double perovskite MoZnBa2O6
functional: r2SCAN meta-GGA
cell parameter a: 8.117 Å
measured: a = 8.103 Å

Pd2CaGe2 (I4/mmm)
functional: r2SCAN meta-GGA
cell parameter a: 4.307 Å
c: 10.13 Å
D_calc: 7.040 g cm⁻³
average nearest-neighbor distance ⟨d_NN⟩: 2.661 Å
minimum nearest-neighbour distance: 2.503 Å
measured: a = 4.322, c = 9.967 Å (ThCr2Si2-type tetragonal, 300 K, powder XRD)

ordered Sn0.125Ge0.875S0.125Se0.875 (Pm)
functional: r2SCAN+rVV10
cell parameter a: 4.544 Å
b: 3.819 Å
c: 22.01 Å

MoTaSe4 (P-6m2), arsenic dopant on a selenium site (next to 3 Mo), substitution level 1/16
functional: PBE+D3(BJ)
cell parameter a: 3.370 Å
c: 12.17 Å
average nearest-neighbor distance at the 3-coordinate dopant site: 2.543 Å
volumetric strain based on volume per atom: -1.865 %

ordered In0.5Ga0.5P0.5As0.5 (R3m)
functional: DFT (PBE)
cell parameter a: 4.140 Å
c: 20.27 Å
D_calc: 4.807 g cm⁻³
average nearest-neighbor distance ⟨d_NN⟩: 2.461 Å
minimum nearest-neighbour distance: 2.383 Å

GaIn5PAs5 (P3m1)
functional: r2SCAN meta-GGA
cell parameter a: 4.246 Å
c: 20.83 Å

SnPtS4 (P3m1), N substituting for S (site 2 of 4), 6.25% N
functional: PBE+D3(BJ)
cell parameter a: 3.589 Å
c: 10.48 Å
average nearest-neighbor distance at the 3-coordinate dopant site: 2.153 Å
volumetric strain based on volume per atom: -4.814 %

ordered ScAuSn0.5Ge0.5 (P-4m2)
functional: r2SCAN meta-GGA
cell parameter a: 4.491 Å
c: 6.357 Å

TiPbO3 (Cmm2), indium dopant on a titanium site, 25% In-doped, under -0.5% (110) epitaxial strain
functional: DFT (PBEsol)
cell parameter a: 5.453 Å
b: 5.584 Å
c: 4.172 Å
average nearest-neighbor distance at the 5-coordinate dopant site: 2.107 Å
volumetric strain based on volume per atom: 1.618 %

MoNbSSe3 (P3m1)
functional: r2SCAN+D3(BJ)
cell parameter a: 3.349 Å
c: 12.71 Å

NbScC2 (R-3m)
functional: DFT (PBEsol)
cell parameter a: 3.175 Å
c: 15.78 Å
D_calc: 5.852 g cm⁻³
average nearest-neighbor distance ⟨d_NN⟩: 2.236 Å
minimum nearest-neighbour distance: 2.215 Å

ordered Sn0.5Si0.25Ge0.25O2 (Immm)
functional: DFT (PBE)
cell parameter a: 6.068 Å
b: 6.433 Å
c: 6.566 Å

CuNiSb2 (P-3m1)
functional: r2SCAN meta-GGA
cell parameter a: 4.063 Å
c: 5.109 Å
D_calc: 8.315 g cm⁻³
average nearest-neighbor distance ⟨d_NN⟩: 2.584 Å
minimum nearest-neighbour distance: 2.554 Å
measured: a = 4.051, c = 5.138 Å (diffraction)

Pd2ZrSrSb2 (R3m), gold dopant on a palladium site (8-fold site), 7.14% Au doping
functional: DFT (PBEsol)
cell parameter a: 4.548 Å
c: 23.95 Å
average nearest-neighbor distance at the 8-coordinate dopant site: 2.861 Å
volumetric strain based on volume per atom: 0.729 %

trigonal Ge2Sb2Te5, lead dopant on an antimony site, 25% Pb doping
functional: rVV10
cell parameter a: 4.344 Å
c: 17.43 Å
average nearest-neighbor distance at the 6-coordinate dopant site: 3.291 Å
volumetric strain based on volume per atom: 0.115 %

ordered Ge0.75Si0.25 (P3m1), arsenic dopant on a silicon site, substitution level 1/9
functional: DFT (PBEsol)
cell parameter a: 3.973 Å
c: 6.534 Å
average nearest-neighbor distance at the 4-coordinate dopant site: 2.508 Å
volumetric strain based on volume per atom: 0.769 %

ordered MoS0.25Te1.75 (P3m1)
functional: rev-vdW-DF2
cell parameter a: 3.489 Å
c: 27.64 Å

Ni2PtIrSi4 (Pm)
functional: DFT (PBEsol)
cell parameter a: 5.237 Å
b: 3.449 Å
c: 5.881 Å
cell angle beta (conventional cell): 90.18 deg

NiSb2 (Pnnm)
functional: DFT (PBE)
cell parameter a: 5.234 Å
b: 6.365 Å
c: 3.888 Å
D_calc: 7.748 g cm⁻³
average nearest-neighbor distance ⟨d_NN⟩: 2.555 Å
minimum nearest-neighbour distance: 2.555 Å
measured: a = 5.17, b = 6.31, c = 3.83 Å (on the paper's own axes), density = 8.01 g/cm³ (marcasite, from X-ray cell)

GeSi2O6 (C2)
functional: DFT (PBE)
cell parameter a: 8.802 Å
b: 4.999 Å
c: 5.586 Å
D_calc: 3.037 g cm⁻³
average nearest-neighbor distance ⟨d_NN⟩: 1.656 Å

TaWS4 (P-6m2), Sb substituting for S (next to 3 W), 25% Sb
functional: r2SCAN+D3(BJ)
cell parameter a: 3.246 Å
c: 13.01 Å
average nearest-neighbor distance at the 3-coordinate dopant site: 2.887 Å
volumetric strain based on volume per atom: 5.938 %

GaAuLi2 (F-43m), cadmium dopant on a lithium site (next to 4 Ga and 4 Li), substitution level 1/16
functional: DFT (PBEsol)
cell parameter a: 6.202 Å
average nearest-neighbor distance at the 8-coordinate dopant site: 2.730 Å
volumetric strain based on volume per atom: 1.488 %

S (P3221)
functional: DFT (PBE)
remark: doubtful
cell parameter a: 5.087 Å

Ge3C (P-4m2)
functional: DFT (PBEsol)
cell parameter a: 3.600 Å
c: 5.232 Å
D_calc: 5.632 g cm⁻³
average nearest-neighbor distance ⟨d_NN⟩: 2.164 Å
Ge–neighbour distance averaged over the 2 closest atoms: 2.187 Å